DFT results

When NiPt (R-3m) (on the lattice of RuPt) is calculated with DFT (LDA), the net moment is 0.49 μB per atom. Measurements on unstrained NiPt (disordered, Fm-3m) find a saturation moment per atom of 0.25 μB (disordered, vibrating sample magnetometer).

We ran WC on cubic vanadium palladium antimonide (V$_6$PdSb) (Pm$\bar{3}$) and found that its net moment is 0.22 μB per atom.

When tetragonal iron cobalt germanide (Fe$_2$CoGe) (P4/mmm) (-0.5% (100) biaxial strain) is calculated with optB88-vdW, the net moment is 1.32 μB per atom. Measurements on unstrained Fe2CoGe (F-43m) find a saturation moment per atom of 1.35 μB (polycrystal, 5 K, SQUID magnetometry at 5 T).

When cubic cobalt nitride (Co$_8$N) (Fm$\bar{3}$m) (+3% shear, axes [001] and [110]) is calculated with DFT-r2SCAN, the net moment is 1.51 μB per atom.

We ran BEEF-vdW on hexagonal rhenium platinum molybdenum sulfide (RePtMo$_2$S$_8$) (P$\bar{6}$m2) and found that its net moment is 0.04 μB per atom.

We ran optB86b-vdW+U on orthorhombic vanadium tin oxide (VSn$_3$O$_8$) (Immm) and found that its net moment is 0.08 μB per atom.

We ran r²SCAN+rVV10 on LaPdMnGe2 (I-4m2) (+1% biaxial strain in the (110) plane) and found that its net moment is 0.83 μB per atom.

We ran DFT-PBEsol on Ba₂LaRuO₆ (R-3, rhombohedral) (uniaxially strained by +2% along [0001]) (remark: not the ground state) and found that its net moment is 0.30 μB per atom.

We ran optB88-vdW on monoclinic intermetallic Fe$_2$Pt$_2$Al (C2/m) and found that its net moment is 1.08 μB per atom.

When orthorhombic iron aluminum gallium germanide (Fe$_6$AlGaGe$_4$) (Immm) is calculated with DFT-r2SCAN, the net moment is 1.00 μB per atom.

When MnTe2 (P-3m1) (on the lattice of VTe2) is calculated with LDA (VWN), the net moment is 0.93 μB per atom.

When orthorhombic magnesium vanadium oxide (MgVO$_3$) (Cmcm) (uniaxially strained by -2% along [001]) is calculated with SCAN+rVV10, the net moment is 0.20 μB per atom.

When Mn3Fe5 (R32) is calculated with DFT-r2SCAN, the net moment is 3.06 μB per atom.

When cubic intermetallic Pd$_7$Ni (Fm$\bar{3}$m) is calculated with DFT-PBEsol, the net moment is 0.38 μB per atom.

When L10 FePt (P4/mmm) (on the lattice of RuPt) is calculated with r²SCAN+SOC, the net moment is 1.75 μB per atom. Experiment gives unstrained FePt (P4/mmm) a net moment of 1.7 μB/atom.

When Sr2CuAuO4 (P4/mmm) is calculated with mBEEF (remark: doubtful: the cell isn't fully relaxed), the net moment is 0.03 μB per atom.